Task: estimate the r2SCAN0 result for Tl$_2$Te [C2/c].
Answer: unit-cell edge length a 16.030 Å, unit-cell edge length b 9.102 Å, c 31.949 Å and angle between the a and c axes 99.31 degrees

Q: What does OFR2 give for CsCl-type TmAu [Pm-3m]?
A: The atomic volume is 21.4 A^3/atom.
In experiments on TmAu (Pm-3m), the volume is 21.73 Å³/atom (diffraction).

Q: What does PET-OMATPES (a learned potential that was trained on r2SCAN), at its own relaxed structure and not DFT's give for calcite-type MgCO$_3$?
A: The ΔE$_f$ is -2.17 eV atom⁻¹.
As measured, MgCO3 (R-3c) has a formation enthalpy of -1095.8 kJ/mol (magnesite, 298.15 K).

Q: What does optB88-vdW give for half-Heusler ErPdSb?
A: The unit-cell edge length a is 6.550 Å.
Measurements on it find a = 6.472 Å (single crystal, single-crystal X-ray diffraction).

Task: estimate the DFT (r2SCAN) result for Yb$_2$Ti$_2$O$_7$ [Fd-3m].
Answer: atomic volume 11.4 A^3/atom
In experiments on it, the volume is 11.48 Å³/atom (293 K, diffraction).

Task: estimate the PBEsol, Reuss's bound at 300 K, on the crystal relaxed again in that result for o-Fe$_7$C$_3$ [Pnma].
Answer: bulk elastic modulus 254 GPa
Experimentally, Fe7C3 (phase not stated) has a bulk modulus of 201 GPa (ferromagnetic, K' fixed at 4, powder X-ray diffraction).

Q: What does HSEsol give for skutterudite CoAs$_3$?
A: The theoretical energy band gap is 0.50 eV.
As measured, CoAs3 (Im-3) has a band gap of 0.18 eV (polycrystal, approximate, thermal activation, hot-pressed, Hall coefficient vs temperature).

Q: What does HISS give for NaSmP2S6 [P21/c] (on the r2SCAN structure) (remark: 4f levels left out)?
A: The theoretical energy band gap is 4.26 eV.

Task: estimate the r2SCAN0 result for B1 LiH.
Answer: ΔE$_f$ -0.50 eV atom⁻¹
Experimentally, LiH (Fm-3m) has a formation enthalpy of -90.64 kJ/mol (298 K, 7Li isotope).

Task: estimate the vdW-DF2 result for Magnéli phase V$_4$O$_7$.
Answer: ΔE$_f$ -2.67 eV atom⁻¹
When V4O7 (P-1) is measured, the formation enthalpy is -2692 kJ/mol (powder, 298.15 K, combustion calorimetry).

Q: What does revTPSS give for zinc-blende ZnSe [F-43m]?
A: The unit-cell edge length a is 5.679 Å.
In the lab, it shows a = 5.668 Å (300 K).

Task: estimate the RPBE result for Nb3Se5Cl7 [P21/m] (remark: it relaxed far from the starting structure).
Answer: ΔE$_f$ -0.99 eV atom⁻¹

Q: What does DFT (r2SCAN) give for Li$_2$GeO$_3$ [Cmc2$_1$] (geometry from r2SCAN plus rVV10 nonlocal correlation) (remark: of the electrons alone, at long wavelengths)?
A: The refractive index is 1.69 and the n$_{max}$ − n$_{min}$ is 0.0354.
Experiment gives it a refractive index of 1.73 (orthorhombic, at 589 nm, single value).

Q: What does hybrid DFT (HSE06) give for B1 CaTe?
A: The unit-cell edge length a is 6.381 Å.
Experimentally, CaTe (Fm-3m) has a = 6.356 Å (NaCl type, 298 K).

Task: estimate the AM05 result for 2H-MoSe$_2$ [P6$_3$/mmc] (remark: it relaxed far from the starting structure).
Answer: atomic volume 36.4 A^3/atom

Task: estimate the DFT (LDA) result for Sr(N$_3$)$_2$ [Fddd].
Answer: unit-cell edge length a 6.007 Å, unit-cell edge length b 11.369 Å and c 11.301 Å
Measurements on Sr(N3)2 (Fddd) find a = 6.12, b = 11.546, c = 11.826 Å (single crystal, single-crystal X-ray diffraction, on the paper's own axes).

Task: estimate the BEEF-vdW result for ScCo2 [Fd-3m].
Answer: atomic volume 13.9 A^3/atom
In experiments on ScCo2 (Fd-3m), the volume is 13.63 Å³/atom (diffraction).

Q: What does optB88-vdW give for FeAl$_2$O$_4$ spinel?
A: The atomic volume is 9.8 A^3/atom.
In the lab, it shows a volume of 9.69 Å³/atom (diffraction).

Task: estimate the B3LYP result for LiAlO$_2$ [P4$_1$2$_1$2].
Answer: theoretical minimum direct energy gap 6.91 eV

Task: estimate the rev-vdW-DF2 result for Cr$_5$B$_3$ [I4/mcm].
Answer: magnetization M 0.00 μB per atom

Task: estimate the r2SCAN+D4 result for antifluorite Li$_2$O.
Answer: bulk elastic modulus 88 GPa
Experiment gives it a bulk modulus of 82 GPa (300 K, from elastic constants by inelastic neutron scattering).

Task: estimate the vdW-DF3-opt2 result for tetragonal BiOCl [P4/nmm].
Answer: unit-cell edge length a 3.910 Å and c 7.346 Å
Experimentally, BiOCl (P4/nmm) has a = 3.9, c = 7.38 Å (bismoclite, X-ray diffraction).

Q: What does B3LYP give for Cs2CuCl4 [Pnma]?
A: The magnetization M is 0.14 μB per atom.
In the lab, Cs2CuCl4 (tetragonal layered, I4/mmm) shows a saturation moment per atom of 0.1557 μB (in the basal plane, 2 K, SQUID magnetization).

Q: What does DFT (LDA) give for ZnAs [Pbca]?
A: The ΔE$_f$ is -0.10 eV atom⁻¹.

Task: estimate the MS2 result for orthorhombic perovskite NaOsO$_3$.
Answer: μ$_{spin}$(Os) 0.90 μ_B
As measured, NaOsO3 (Pnma) has an ordered moment of 1 μB (perovskite, for Os).

Q: What does revTPSS give for Cr$_7$C$_3$ [Pnma]?
A: The unit-cell edge length a is 4.456 Å, the unit-cell edge length b is 6.867 Å and the c is 11.977 Å.
When it is measured, a = 4.526, b = 7.01, c = 12.142 Å (diffraction, on the paper's own axes).

Q: What does DFT-PBE give for 1T-TiTe2 [P-3m1]?
A: The ΔE$_f$ is -0.70 eV atom⁻¹.
When it is measured, the formation enthalpy is -50.9 kcal/mol.

Task: estimate the revTPSS result for NaVSi$_2$O$_6$ pyroxene.
Answer: theoretical energy band gap 0.61 eV

Task: estimate the LAK result for CsSnI$_3$ [Pnma] (remark: it relaxed far from the starting structure).
Answer: unit-cell edge length a 9.094 Å, unit-cell edge length b 12.553 Å and c 8.539 Å
As measured, it has a = 10.35, b = 4.763, c = 17.684 Å (300 K, X-ray diffraction, on the paper's own axes).

Task: estimate the DFT-PBEsol result for zinc-blende GaAs [F-43m] (r²SCAN-relaxed geometry) (remark: on the structure from r²SCAN, of the electrons alone, at long wavelengths).
Answer: refractive index 3.80 and n$_{max}$ − n$_{min}$ 0.000
When it is measured, the refractive index is 3.4 (at 1360 nm).

Task: estimate the HSEsol result for rhombohedral perovskite CsGeI$_3$.
Answer: unit-cell edge length a 8.279 Å and c 10.496 Å
Experiment gives it a = 8.358, c = 10.61 Å (293 K, diffraction).

Task: estimate the SCAN result for C14 ScOs$_2$.
Answer: atomic volume 16.2 A^3/atom